Computed values

ReF6 in R-3; HSE06+D3(BJ); calculated E_gap: 1.85 eV
In4AlN3P2 in #8; DFT (r2SCAN); V/N: 17.8 Å³/atom
orthorhombic antiperovskite Ca3SiO in #62; DFT (LDA); calculated E_gap: 0.00 eV [measured: band gap = 0.87 eV (powder, diffuse reflectance)]
LaMg5 in #216; DFT (r2SCAN); V/N: 26.1 Å³/atom
BaAl2ZrO6 in P4/mmm; DFT (r2SCAN); calculated E_gap: 2.11 eV
MoSnPt3Se10 in #156; MS-PBEl; D(E) averaged from about 0.4 eV below to about 0.4 eV above EF: 0.245 states/eV per atom
WGa in #141; DFT (r2SCAN); E_f: 0.47 eV atom⁻¹
Au5Cu3 in #123; r2SCAN+SOC; D(E) averaged from about 0.2 eV below to about 0.2 eV above EF: 0.260 states/eV per atom
MnFe6Co in P4/mmm, -1.5% uniaxial strain along [001]; DFT (PBEsol); V/N: 10.8 Å³/atom
In7P4As3 in #160, R3m configuration, 14% heteroatomic pairs; revPBE0; calculated Eg^dir: 1.477 eV
C6H6In2F2O4 in #2; AK13; electron band mass: 1.57 m_0
Cs2PdTe2 in #71; WC; reciprocal of the direction-averaged inverse hole effective mass: 0.611 m_0
CaTcF6 in P312; GAM; V/N: 15.4 Å³/atom
AuIn2 in Fm-3m, -1.5% biaxial strain in the (110) plane; PET-MAD-S 1.6 (machine-learned potential); E_strain: 2.659 meV/atom; mean in-plane stress σ∥ (positive = tensile): -1.199 GPa
zinc-blende CdSe; DFT (LDA); elastic stiffness coefficient c44: 23.70 GPa; Hill-averaged Poisson ratio: 0.376; speed of sound (longitudinal, polycrystalline): 3.714 km/s; aggregate shear-wave velocity VS: 1.657 km/s; Debye temperature derived from elastic moduli: 185.4 K [measured: CdSe (P63mc): Poisson's ratio = 0.37, longitudinal speed of sound = 3.86 km/s (single crystal, 300 K, piezoelectrically active mode), transverse speed of sound = 1.54 km/s (single crystal, 300 K, piezoelectrically active shear mode), Debye temperature = 181 K]
YGe2TaO8 in #119, under uniaxial strain of +3% in the [001] direction; DFT (PBEsol); reciprocal of the direction-averaged inverse hole effective mass: 1.147 m_0; E_strain: 11.60 meV/atom; uniaxial normal stress (compression negative): 10.33 GPa
In3Te4 in R-3m, +3% uniaxial strain along [0001]; HSE06+D3(BJ); D(E) averaged from about 0.2 eV below to about 0.2 eV above EF: 0.182 states/eV per atom; E_strain: 3.286 meV/atom; uniaxial normal stress (compression negative): 1.150 GPa
Sc3GeN in #221, P = 12 GPa; rev-vdW-DF2; D(E) averaged from about 0.2 eV below to about 0.2 eV above EF: 0.530 states/eV per atom
FeGaAl in #131; SevenNet-l3i5 (machine-learned potential) (remark: not the ground state); polycrystalline shear modulus in the Voigt-Reuss-Hill approximation: 60.15 GPa; E_VRH: 154.5 GPa; elastic stiffness coefficient c11: 210.3 GPa; elastic stiffness coefficient c12: 33.80 GPa; elastic stiffness coefficient c13: 86.45 GPa; elastic stiffness coefficient c33: 265.6 GPa
CdCoC4N4Se4 in #82; MACE-MPA-0 (machine-learned potential) (remark: doubtful: it relaxed to a cell whose proportions differ from the given one's by over 8%); bulk modulus K: 4 GPa
Ge3TeSeS4, atomically thin sheet, cell parameters taken from Sn3TeSeS4; DFT (r2SCAN) (remark: doubtful); electron affinity: 5.78 eV
Sc2Al3BN6 in #146, +1% biaxial strain parallel to (0001); DFT (r2SCAN); E_strain: 1.867 meV/atom; mean in-plane stress σ∥ (positive = tensile): 3.014 GPa
ludlamite (H8Fe3P2O12); hybrid DFT (HSE06) (remark: without LO-TO splitting); maximum zone-center phonon frequency (no LO-TO splitting): 3457 cm⁻¹
Hf4Ru3Zn in #123, P = 8 GPa; hybrid DFT (HSE06); V/N: 16.5 Å³/atom